First-principles data

Task: estimate the HSE06@PBE result for CdI2-type HfSe2 (ε = +1.6% along [11-20], all other strain components zero).
Answer: computed bandgap 1.1 eV
In experiments on HfSe2 (P-3m1), the band gap is 1.13 eV (n-type).

Q: What does GW (G₀W₀@PBE) give for tetragonal BaTiO3 in P4mm?
A: The computed bandgap is 3.3 eV.
When it is measured, the band gap is 3.3 eV (perovskite, approximate).

Task: estimate the DFT-PBE result for BaSrBi in Imm2 ((100) plane strained biaxially by -2.4%).
Answer: computed bandgap 0.0 eV

Q: What does HSE03 give for MnGeO3 ilmenite?
A: The computed bandgap is 3.3 eV.

Q: What does DFT (LDA) give for NbP in I4_1md (+1% strain applied along the [001] axis)?
A: The computed bandgap is 0.0 eV.
Measurements on unstrained NbP (non-centrosymmetric tetragonal, I41md) find a band gap of 0 eV (metallic, no gap).

Q: What does HSE06@PBE give for KInS2 in R-3m ((0001) plane strained biaxially by +0.75%)?
A: The computed bandgap is 2.9 eV.

Task: estimate the DFT-HSE06 result for zinc-blende ZnS.
Answer: computed bandgap 3.2 eV
Measurements on ZnS (F-43m) find a band gap of 3.6 eV (sphalerite, at Γ).

Task: estimate the r2SCAN+rVV10 result for Ti2SiTe6 in C2/m (-2% biaxial strain in the (001) plane).
Answer: computed bandgap 0.0 eV

Q: What does DFT-PBE give for Hf2CoNi3Si4 in C222 ((001) in-plane biaxial strain of +1.5%, no out-of-plane cell relaxation)?
A: The computed bandgap is 0.0 eV.

Task: estimate the PBE0@PBE result for InGaAl2P4 in Pm (+2.25% shear deformation between [001] and [100]).
Answer: computed bandgap 2.7 eV

Task: estimate the revPBE result for HfWN2 in P-3m1.
Answer: computed bandgap 0.0 eV

Task: estimate the HSEsol result for PbTi2SnO6 in P4mm ((110) plane strained biaxially by -1.5%).
Answer: computed bandgap 1.9 eV